ZnSnS₂ [R3̄m, rhombohedral] / WC / enthalpy of formation: -0.62 eV per atom
ZnSnO₂ [P4mm, tetragonal] / DFT (LDA) / conduction-band effective mass: 0.47 m₀
Ce₂LaO₃ [P3̄m1, trigonal] / SevenNet-0 (machine-learned potential) / stiffness matrix element C44: 63.83 GPa / Hill-averaged Poisson ratio: 0.324 / isotropic aggregate V_P: 5.082 km s⁻¹ / transverse sound velocity v_t of the polycrystalline aggregate: 2.594 km s⁻¹ / Debye temperature (elastic): 342.7 K
FePd [P6̄m2, hexagonal] / MACE-MPA-0 (machine-learned potential) / lowest zone-center optical phonon frequency (negative if imaginary): 116.5 cm⁻¹
BaMnS₃ [P6₃/mmc, hexagonal] / DFT-PBEsol / cell volume per atom: 20.8 Å3/atom
ZrTi₂N₃ [I4/mmm, tetragonal], -4.5% uniaxial deformation along [100] / DFT-PBE / N(E) within ~0.2 eV of E_F: 0.382 states/eV per atom / strain energy: 29.67 meV per atom / σ (uniaxial, tension positive): -19.79 GPa
4H-SiC [P6₃mc, hexagonal], biaxially strained by -4.5% in the (0001) plane, cell otherwise fixed / DFT-PBEsol / average nearest-neighbor distance: 1.821 angstrom / distance from silicon to the closest atom in its first coordination shell: 1.821 angstrom / d_max from Si to its first coordination shell: 1.864 angstrom
CoNiAl [I4mm], +3% uniaxial strain along [110] / DFT-PBE / lattice parameter along the a axis: 2.897 angstrom / cell length c: 8.403 angstrom / mass density: 6.809 g/cm^3 / average nearest-neighbor distance: 2.460 angstrom / distance from aluminum to the closest atom in its first coordination shell: 2.458 angstrom / d_max from Al to its first coordination shell: 2.494 angstrom
Bi₂Se₃, ultrathin sheet, +3% in-plane biaxial strain / DFT (LDA) / CBM depth below vacuum: 5.72 eV
BaMnIrAs2 [I-4m2] / SevenNet-0 (machine-learned potential) / cell volume per atom: 21.9 Å3/atom
ScIn₂AlO₆ [R3, rhombohedral] / DFT-PBEsol / cell volume per atom: 11.3 Å3/atom
TiS₂ [P3̄m1, trigonal], (0001)-plane biaxial strain: -1.5% / GFN1-xTB (tight binding) (remark: doubtful: it relaxed to a cell whose proportions differ from the given one's by over 8%) / lowest zone-center optical phonon frequency (negative if imaginary): 233.9 cm⁻¹
Na₂InSn [F4̄3m, cubic] / DFT (LDA) / N(E) within ~0.2 eV of E_F: 0.595 states/eV per atom / ⟨v_F⟩: 6.707 10⁵ m/s
Mg₄HfSiO₈ [F4̄3m, cubic] / SCAN / enthalpy of formation: -3.22 eV per atom
Ge₃Si [P3m1, trigonal], (0001)-plane biaxial strain: +1.5% / GFN1-xTB (tight binding) / strain energy: 4.866 meV per atom / mean biaxial stress (tension positive): 2.080 GPa
CoNi₃GeSi₃ [Pm, monoclinic] / DFT (LDA) / enthalpy of formation: -0.48 eV per atom
TiNbCo4Al2 [P4/mmm] / AM05 / net spin moment: 0.36 μB/atom
Ta2W2Mo [Fmm2], -0.8% uniaxial strain along [001] / EAM (force field) / strain energy: 0.961 meV per atom / σ (uniaxial, tension positive): -2.308 GPa
Mo₂S₃Se, ultrathin sheet, +0.5% in-plane biaxial strain / DFT-PBE (remark: doubtful) / CBM depth below vacuum: 4.48 eV
Cd₄S₃Se [Pmm2, orthorhombic], (001)-plane biaxial strain: -0.8% / MACE-MPA-0 (machine-learned potential) / strain energy: 0.381 meV per atom / mean biaxial stress (tension positive): -0.282 GPa
Cu2ZnSiO4 [P-3m1] / SevenNet-l3i5 (machine-learned potential) / stiffness matrix element C44: 16.55 GPa
HfTi₃O₈ [C222, orthorhombic], at a pressure of 12 GPa / GFN1-xTB (tight binding) (remark: doubtful) / conduction-band effective mass: 0.98 m₀
Li₂CdZnP₂ [R3m, rhombohedral] / DFT-PBE / conduction-band effective mass: 0.10 m₀
Hg₂SeTe [P3m1, trigonal], lattice fixed to that of Cd₂SeTe / SevenNet-0 (machine-learned potential) / isotropic shear modulus μ (Hill approximation): 4.59 GPa / E_VRH: 13.26 GPa / stiffness matrix element C11: 46.88 GPa / stiffness matrix element C12: 39.82 GPa / stiffness matrix element C13: 35.27 GPa / stiffness matrix element C33: 52.80 GPa
IrPdGeSi [Pm, monoclinic] / PET-OMat-S (machine-learned potential) / enthalpy of formation: -0.51 eV per atom
SbAsSe₂Te, ultrathin sheet / DFT-PBE (remark: doubtful) / ionization potential: 5.44 eV
NbN [I4₁md, tetragonal] / DFT-PBEsol / isotropic shear modulus μ (Hill approximation): 249.8 GPa / E_VRH: 601.6 GPa / stiffness matrix element C11: 733.2 GPa / stiffness matrix element C12: 158.0 GPa / stiffness matrix element C13: 154.4 GPa [experiment: NbN (hexagonal epsilon, P63/mmc): shear modulus = 201 GPa (ceramic, 300 K, ultrasonic measurements), Young's modulus = 510 GPa (ceramic, 300 K, ultrasonic measurements)]
TaPI [P-6m2], P-6m2 order with 5% unlike pairs / PBE+D3(BJ) / cell volume per atom: 22.1 Å3/atom
SnHf3O8 [P3m1] / DFT-r2SCAN (remark: doubtful: it includes the strain energy of another functional's geometry) / enthalpy of formation: -3.01 eV per atom
TiPt₂NiSi₄ [Pm, monoclinic], (010)-plane biaxial strain: +0.8% / DFT-PBE / cell volume per atom: 14.9 Å3/atom
YAl3O6 [R3] / DFT-PBEsol / mass density: 4.587 g/cm^3 / average nearest-neighbor distance: 1.907 angstrom / lattice parameter along the a axis: 5.027 angstrom / cell length c: 13.19 angstrom / average distance from the Y site to its 6 nearest neighbors: 2.294 angstrom
AgTaS3 [R3c] / DFT-PBEsol / conduction-band effective mass: 0.41 m₀